r2SCAN+rVV10 run on CrSbSe3 (chromium antimony triselenide) (No. 62) finished: calculated widest gap near the Fermi level = 0.855 eV, calculated gap between filled and empty levels = 0.855 eV; vs experimental value: band gap = 0.7 eV (polycrystal, resistivity against temperature)
r2SCAN+SOC run on Sc8RuCu2 (No. 2), neutral interstitial scandium (Sc_{i}), supercell size: 33 atoms finished: density of states within about 0.4 eV of the Fermi level = 0.770 states/eV per atom
GGA-PBEsol run on Hf5TaC6, (010) thin film, ≈15-Å-thick layer, film plane {110} in the underlying cubic frame, outermost C exchanged for Ge finished: density of states within about 0.2 eV of the Fermi level = 0.311 states/eV per atom
r2SCAN+D3(BJ) run on Au2N4TeSe (No. 1) finished: electron effective mass = 0.79 electron masses
N12 run on Tl2Cu2HfS4 (No. 12), (010)-oriented surface, 7.4 Å thick (remark: doubtful: it includes the strain energy of another functional's geometry) finished: surface energy = 0.3 J/m²
TASK run on In2Al2PSbAs2 (No. 35) finished: electron effective mass = 0.17 electron masses
HSE12 run on Na3ScBr6 (P-31c), (0001) surface, 6.5 Å film finished: electron affinity = 2.0 eV
r2SCAN+SOC run on Ca5Zn4Ga (P4/mmm), (101) surface, 10.6 Å film finished: density of states within about 0.2 eV of the Fermi level = 0.536 states/eV per atom
HSE run on Ga2AlBN4 (P-42m), Si substituting for B, 1 in 4 finished: substitution energy = 0.8 eV
HISS run on Mg3AgCu2 (No. 123), neutral interstitial carbon atom (C_{i}), supercell size: 24 atoms finished: density of states within about 0.4 eV of the Fermi level = 0.241 states/eV per atom
r²SCAN run on MgZrZn2 (No. 225) finished: density of states within about 0.2 eV of the Fermi level = 0.298 states/eV per atom, mean Fermi velocity = 5.880 10⁵ m/s
HSEsol run on NbNiGe (I4/mmm), (001) surface, 6.4 Å film finished: density of states within about 0.2 eV of the Fermi level = 0.256 states/eV per atom
HSE12 run on Nb4AlB (P4/mcc), (101) surface, 3.9 Å film (remark: doubtful: it includes the strain energy of another functional's geometry) finished: surface energy = 2.6 J/m²
HSE run on CrB4 (Pnnm), (001) surface, 4.2 Å film (remark: doubtful) finished: work function = 4.9 eV
r²SCAN run on MgWRh6 (No. 123), neutral vacancy on the rhodium sublattice (V_{Rh}) (site 1 of 2), supercell size: 32 atoms finished: mean outward shift of the defect site's first shell of neighbours = -0.020 Å, largest shift of a host atom = 0.038 Å
r²SCAN run on Mg3PdIn (C2/m), (100) surface, 10.2 Å film finished: work function = 3.5 eV
r²SCAN run on Pb4O2SBr2 (No. 12), freestanding sheet, 1L finished: hole mass (harmonic mean over directions) = 0.598 m_e
PET-OMat-S (machine-learned potential) run on Au5Cu4Ge (No. 123), (110)-oriented surface, 8.8 Å thick finished: surface energy = 0.9 J/m²
GGA-PBEsol run on FeAg2CuO4 (No. 10), neutral antisite silver on the copper sublattice (Ag_{Cu}), 32-atom supercell, elemental reference states finished: formation energy = 1.7 eV
GGA-PBEsol run on TiNb3C2As2 (P3m1), (11-20) surface, 8.2 Å film finished: surface energy = 2.6 J/m²
r2SCAN+SOC run on CuAu11Si2 (No. 8), two dopants in close proximity (remark: doubtful: it includes the strain energy of another functional's geometry) finished: interaction energy of the pair (negative for attraction) = 0.045 eV
HSE run on ScCu4In3O8 (P2/m), S substituting for O (site 2 of 4), 1 in 16 finished: calculated widest gap near the Fermi level = 1.831 eV, calculated gap between filled and empty levels = 1.831 eV
GGA-PBEsol run on YPt2Cu2 (No. 139), (100)-oriented surface, 3.7 Å thick finished: surface energy = 1.6 J/m²
HSE run on ZrGeSiN4 (No. 24) finished: calculated widest gap near the Fermi level = 3.784 eV, calculated gap between filled and empty levels = 3.784 eV
GGA-PBEsol run on Ni2Se3 (R-3c), neutral Ni vacancy, 30-atom cell finished: density of states within about 0.4 eV of the Fermi level = 0.602 states/eV per atom
HSE run on MgZnO2 (P-4m2), (100) surface, 11.3 Å film finished: electron affinity = 3.0 eV
M05-2X run on In4GaBAs6 (P1), Al substituting for B, 1 in 4 finished: calculated widest gap near the Fermi level = 2.827 eV, calculated gap between filled and empty levels = 2.827 eV
HSE run on ScSbO3 (R3m) finished: electron effective mass = 0.58 electron masses
HISS run on LaPt2Ge (No. 62), (100)-oriented surface, 7.6 Å thick finished: work function = 4.6 eV
GGA-PBEsol run on NbFeB4 (No. 191), chromium substituting for iron (Cr_{Fe}), site fraction 1/4 finished: density of states within about 0.4 eV of the Fermi level = 0.374 states/eV per atom, spin polarisation near the Fermi level = -18.34 %, net spin moment of the cell = 3.59 μB, largest spin moment on one atom = 1.530 μB
r²SCAN run on ZrOsAs (No. 189), (10-10)-oriented surface, 22.7 Å thick finished: surface energy = 2.1 J/m²
PET-OMat-S (machine-learned potential) run on FeSeS (No. 198), (001)-oriented surface, 8.3 Å thick finished: surface energy = 0.9 J/m²